Calculated properties

Compound, Space group, Functional, Result, experiment
CdNiF6, R-3, "r2SCAN+U, Reuss's bound at 300 K", Reuss bound on the bulk modulus at T = 300 K calculated with r²SCAN+U 30.3 GPa, -
Na2WO4, Fd-3m, r2SCAN, atomic volume 13.4 Å3/atom, "volume = 13.59 Å³/atom (298 K, diffraction)"
potassium orthonitrate, Pnma, HSE06, computed smallest direct gap 5.41 eV; volumetric mass density 2.60 g cm⁻³; energy relative to the most stable decomposition products -57 meV atom⁻¹, -
Ba4Bi2O, I4mm, r2SCAN, volumetric mass density 6.16 g cm⁻³; energy relative to the most stable decomposition products -62 meV atom⁻¹; cohesive energy 3.93 eV/atom, -